Within r2SCAN, ZrTi₅AlAs₂ (space group Amm2) (lattice parameters set to Hf₅ZrAlAs₂ values) is found to have a density of states within about 0.2 eV of the Fermi energy of 0.477 states/eV per atom. WCu3Ni4 (space group I4/mmm) was studied in r2SCAN, where its density of states within about 0.2 eV of the Fermi energy equals 0.562 states/eV per atom. Ge₄SiC₅ (space group Cm) (+0.5% axial strain in the [010] direction) was studied in PBEsol (remark: doubtful), where its density of states within about 0.2 eV of the Fermi energy equals 0.123 states/eV per atom. Within optPBE-vdW, Ta2N (space group P-31m) (+1.2% uniaxial strain along [1-100]) is found to have a density of states within about 0.2 eV of the Fermi energy of 0.363 states/eV per atom, a strain energy per atom of 1.907 meV/atom and a σ_uniaxial (tensile > 0) of 3.993 GPa. Co2MgSi (space group Fm-3m) was studied in PBEsol, where its density of states within about 0.2 eV of the Fermi energy equals 0.540 states/eV per atom, its mean Fermi velocity ⟨v_F⟩ equals 2.750 10⁵ m/s, its G_Hill equals 96.91 GPa, its aggregate Young's modulus Y (VRH) equals 247.2 GPa, its elastic tensor component C11 equals 287.8 GPa and its elastic tensor component C12 equals 131.7 GPa. Y₂Pt₅Si₂ (space group P4/mmm) was studied in r2SCAN (remark: doubtful), where its density of states within about 0.2 eV of the Fermi energy equals 0.358 states/eV per atom. La₂PdCuO₆ (space group R3̄) was studied in mBEEF, where its density of states within about 0.2 eV of the Fermi energy equals 0.432 states/eV per atom. Within PBEsol, ZnIrCl6 (space group R-3) is found to have a density of states within about 0.2 eV of the Fermi energy of 0.639 states/eV per atom. Ti3Ni2Si3Ge (space group Cm) was studied in PBEsol, where its density of states within about 0.2 eV of the Fermi energy equals 0.448 states/eV per atom. Ta₈W (space group I4/mmm) (under +3.6% shear between [100] and [001]) was studied in r2SCAN, where its density of states within about 0.2 eV of the Fermi energy equals 1.145 states/eV per atom, its strain energy per atom equals 6.078 meV/atom and its shear stress equals 2.761 GPa. Within PBEsol, Ti4GeC2P (space group P-6m2) (+0.5% uniaxial strain along [11-20]) is found to have a density of states within about 0.2 eV of the Fermi energy of 0.385 states/eV per atom, a strain energy per atom of 0.263 meV/atom and a σ_uniaxial (tensile > 0) of 1.308 GPa. CuFe2Si (space group Fm-3m) was studied in BEEF-vdW, where its density of states within about 0.2 eV of the Fermi energy equals 1.042 states/eV per atom, its mean Fermi velocity ⟨v_F⟩ equals 2.390 10⁵ m/s, its near-E_F spin polarization equals -66.22 %, its G_Hill equals 59.19 GPa, its aggregate Young's modulus Y (VRH) equals 160.7 GPa and its elastic tensor component C11 equals 212.4 GPa. Within HSE06, MgIn₂ (space group I4/mmm) is found to have a density of states within about 0.2 eV of the Fermi energy of 0.409 states/eV per atom, a mean Fermi velocity ⟨v_F⟩ of 11.51 10⁵ m/s, a Poisson's ratio (Hill) of 0.404, a longitudinal acoustic velocity (polycrystalline average) of 2.988 km/s, a speed of sound (shear waves, polycrystal) of 1.198 km/s and an elastic-constant Debye temperature T_D of 139.3 K. Within r2SCAN, InAl₂NSb₂ (space group Cm) (lattice parameters set to InGa₂NSb₂ values) is found to have a density of states within about 0.2 eV of the Fermi energy of 0.153 states/eV per atom. RuCuAl₄ (space group P4/mmm) ((001) in-plane biaxial strain of +2.25%, no out-of-plane cell relaxation) was studied in r2SCAN, where its density of states within about 0.2 eV of the Fermi energy equals 0.439 states/eV per atom, its strain energy per atom equals 12.05 meV/atom and its mean in-plane stress (negative in compression) equals 5.042 GPa. Ni₃Au₂Zn₃ (space group P4̄m2) was studied in WC, where its density of states within about 0.2 eV of the Fermi energy equals 0.402 states/eV per atom. LuMgSn₂ (space group P4/nmm) was studied in WC, where its density of states within about 0.2 eV of the Fermi energy equals 0.492 states/eV per atom. bcc Ag (+1.2% axial strain in the [001] direction) was studied in HSE06, where its density of states within about 0.2 eV of the Fermi energy equals 0.244 states/eV per atom and its mean Fermi velocity ⟨v_F⟩ equals 16.07 10⁵ m/s. Within SCAN, L10 NbIr (ε = +2% along [001], all other strain components zero) is found to have a density of states within about 0.2 eV of the Fermi energy of 0.804 states/eV per atom and a mean Fermi velocity ⟨v_F⟩ of 6.307 10⁵ m/s. AlB2-type U₂Ti was studied in SCAN, where its density of states within about 0.2 eV of the Fermi energy equals 1.505 states/eV per atom and its mean Fermi velocity ⟨v_F⟩ equals 2.265 10⁵ m/s. HfPd (space group P4/nmm) (-3% (110) biaxial strain) was studied in PBEsol, where its density of states within about 0.2 eV of the Fermi energy equals 0.774 states/eV per atom, its mean Fermi velocity ⟨v_F⟩ equals 3.156 10⁵ m/s, its strain energy per atom equals 34.47 meV/atom and its mean in-plane stress (negative in compression) equals -10.62 GPa. Within r2SCAN, γ′-Ni3Al (space group Pm-3m) (+1.6% uniaxial strain along [111], other dimensions held) is found to have a density of states within about 0.2 eV of the Fermi energy of 0.588 states/eV per atom, a mean Fermi velocity ⟨v_F⟩ of 3.105 10⁵ m/s, a near-E_F spin polarization of -64.69 % and a maximum local spin moment of 0.331 Bohr magnetons. In the lab, unstrained Ni3Al (cubic Cu3Au type (L1_2), Pm-3m) shows an ordered moment of 0.075 μB (for Ni, magnetisation). Within vdW-DF3-opt2, Pd7Al3 (space group C2/m) (-2.4% biaxial strain in the (010) plane) is found to have a density of states within about 0.2 eV of the Fermi energy of 0.306 states/eV per atom. Zn₂InSn₂ (space group I4/mmm) was studied in HSE06, where its density of states within about 0.2 eV of the Fermi energy equals 0.335 states/eV per atom. HfTiNi₂Si₂ (space group Amm2) (-1.5% (001) biaxial strain) was studied in optB86b-vdW, where its density of states within about 0.2 eV of the Fermi energy equals 0.535 states/eV per atom. Within r2SCAN, Hf3WCo2Ge3 (space group Amm2) (on the lattice of Ti3WCo2Ge3) is found to have a density of states within about 0.2 eV of the Fermi energy of 0.469 states/eV per atom. Within EV93, NbSi4C5 (space group R3m) is found to have a density of states within about 0.2 eV of the Fermi energy of 0.250 states/eV per atom. Cr3W3Ge2 (space group R32) (on the lattice of V3Cr3Ge2) was studied in r2SCAN, where its density of states within about 0.2 eV of the Fermi energy equals 0.532 states/eV per atom. Within M11-L, TiIr₇ (space group Fm3̄m) is found to have a density of states within about 0.2 eV of the Fermi energy of 0.613 states/eV per atom. epsilon-TaN (space group P6̄2m) (+3% axial strain in the [11̄00] direction) was studied in HSE06 (remark: doubtful: the average over energy may be far from the value at the Fermi level itself, and can even change the other way), where its density of states within about 0.2 eV of the Fermi energy equals 0.067 states/eV per atom. Within LDA, Sr₂IrNi (space group R3m) is found to have a density of states within about 0.2 eV of the Fermi energy of 1.173 states/eV per atom and a mean Fermi velocity ⟨v_F⟩ of 2.176 10⁵ m/s. Hf₃SSeTe₄ (space group P3m1) (+0.8% (0001) biaxial strain) was studied in HSE06+D3(BJ), where its density of states within about 0.2 eV of the Fermi energy equals 0.075 states/eV per atom.